Calculated properties

Li2SiO3 (space group Cmc21); r2SCAN; theoretical minimum direct band gap 6.38 eV
chalcopyrite BeSiAs₂ (space group I4̄2d, No. 122); HSE06+D3; theoretical minimum direct band gap 1.56 eV; theoretical band gap with SOC 1.45 eV; density ρ 4.28 g/cm³; energy relative to the most stable decomposition products -117 meV atom⁻¹
Bi3 In1 O16 Ta4 (space group P1, No. 1); HSE06; theoretical minimum direct band gap 4.26 eV
Ca2 Ni1 O6 Te1 (space group P2₁/c, No. 14); r²SCAN+U+rVV10; theoretical minimum direct band gap 3.29 eV; theoretical band gap with SOC 3.29 eV
Pd1 Se1 (space group P4₂/m, No. 84); r²SCANh; theoretical minimum direct band gap 0.62 eV; density ρ 7.74 g/cm³; vs expt.: density 7.8 g/cm³
Cd4 S5 Zn1 (space group R3m, No. 160); HSE06; theoretical minimum direct band gap 2.19 eV; theoretical band gap with SOC 2.16 eV; density ρ 4.60 g/cm³; energy relative to the most stable decomposition products 21 meV atom⁻¹
chalcopyrite BeGeP₂; HSE06; theoretical minimum direct band gap 1.93 eV; theoretical band gap with SOC 1.59 eV
Ba1 O4 Yb2 (space group Pnma, No. 62); HSE06; theoretical minimum direct band gap 4.56 eV
C1 Se1 Y2 (space group R3̄m, No. 166); HSE06; theoretical minimum direct band gap 0.84 eV; theoretical band gap with SOC 0.28 eV; density ρ 5.57 g/cm³; energy relative to the most stable decomposition products -49 meV atom⁻¹
Ag4 Hg3 Se9 Sn2 (space group P1, No. 1); HSE06+D3; theoretical minimum direct band gap 0.87 eV; theoretical band gap with SOC 0.81 eV; density ρ 6.93 g/cm³; energy relative to the most stable decomposition products 33 meV atom⁻¹
Pr3AsS5Cl2 (space group Cc); HSE06 (remark: 4f levels left out); theoretical minimum direct band gap 3.13 eV; theoretical band gap with SOC 3.11 eV
O6 Pd1 Sb2 (space group P3̄1m, No. 162); r2SCAN; theoretical minimum direct band gap 1.92 eV
Fe1 O8 Pt1 Sr4 (space group Cmmm, No. 65); HSE06; theoretical minimum direct band gap 0.91 eV
Mg4 Se3 Te1 (space group R3m, No. 160); HSE06; theoretical minimum direct band gap 2.44 eV; theoretical band gap with SOC 2.15 eV; density ρ 3.41 g/cm³; energy relative to the most stable decomposition products 24 meV atom⁻¹
Ca9 Si5 (space group P6₃/m, No. 176); HSE06; theoretical minimum direct band gap 0.68 eV
Hf1 Na1 Nb1 O6 Sr1 (space group F4̄3m, No. 216); HSE06; theoretical minimum direct band gap 4.04 eV; density ρ 6.06 g/cm³; energy relative to the most stable decomposition products 24 meV atom⁻¹
Hf2 K1 N3 (space group Cmcm, No. 63); HSE06; theoretical minimum direct band gap 1.74 eV; theoretical band gap with SOC 1.71 eV
As1 In3 Te3 (space group Cm, No. 8); HSEsol; theoretical minimum direct band gap 0.43 eV; density ρ 5.80 g/cm³; energy relative to the most stable decomposition products 9 meV atom⁻¹
Ge1 In2 Mg1 N4 (space group I4̄2m, No. 121); HSE06+D3; theoretical minimum direct band gap 2.12 eV; theoretical band gap with SOC 2.11 eV; density ρ 6.03 g/cm³; energy relative to the most stable decomposition products 45 meV atom⁻¹
In1 Sb1 Te4 (space group Cmc2₁, No. 36); HSE06; theoretical minimum direct band gap 0.56 eV; theoretical band gap with SOC 0.43 eV
La2MoO6 (space group I-42m); HSE06; theoretical minimum direct band gap 5.12 eV; vs expt.: band gap 3.65 eV (powder, absorption edge from reflection spectrum)
H2 N1 O3 Rb3 Sn1 (space group P1̄, No. 2); HSE06; theoretical minimum direct band gap 4.09 eV
As1 Cs1 Sr1 Te3 (space group P2₁/c, No. 14); HSE06; theoretical minimum direct band gap 1.68 eV
Zn2SnSiN4 (space group Pmn21); HSE06; theoretical minimum direct band gap 2.59 eV; density ρ 5.90 g/cm³
La1 O3 Sc1 (space group R3̄c, No. 167); HSE06; theoretical minimum direct band gap 5.85 eV; density ρ 5.82 g/cm³; energy relative to the most stable decomposition products 25 meV atom⁻¹; vs expt.: La1 O3 Sc1 (Pnma): band gap 6.0 eV (onset of optical conductivity); La1 O3 Sc1 (perovskite, Pnma): density 5.786 g/cm³ (from unit-cell volume)
Sr2LaGaO5 (space group Fmmm); HSE06; theoretical minimum direct band gap 5.06 eV
Cu1 Ga2 In2 P1 Sb2 Te2 (space group I4̄m2, No. 119); HSE06; theoretical minimum direct band gap 0.59 eV
chalcopyrite MgSnAs₂; HSE06; theoretical minimum direct band gap 1.25 eV
Ga2 Mg3 Se6 (space group C2, No. 5); HSE06; theoretical minimum direct band gap 2.88 eV
Ba2 N8 Si5 (space group Pmn2₁, No. 31); r2SCAN; theoretical minimum direct band gap 3.34 eV; vs expt.: optical gap 4.0 eV (approximate, reflection spectra)
HoAgTe2 (space group P-421m); HSE06 (remark: 4f levels left out); theoretical minimum direct band gap 1.46 eV; theoretical band gap with SOC 1.38 eV
As1 O3 Sc1 (space group R3m, No. 160); HSEsol; theoretical minimum direct band gap 5.77 eV; density ρ 3.94 g/cm³; energy relative to the most stable decomposition products 38 meV atom⁻¹